First-principles data

When K₃PbSe₃ [#12] is calculated with PET-MAD-S 1.6 (machine-learned potential), the Debye temperature from elastic wave velocities is 143.7 K.
Experiment gives NbNi3 (Pmmn) a volume of 12.44 Å³/atom (diffraction). When NbNi₃ [#223] is calculated with PET-OMat-S (machine-learned potential), the V/N is 13 Å³/atom.
We ran HSE06+D3 on GaBrI₂ [#8] and found that its V/N is 41 Å³/atom.
When Hf₂NbCN [#160] is calculated with DFT (r2SCAN), the ρλ along the c-axis is 23.21 10⁻¹⁶ Ω m².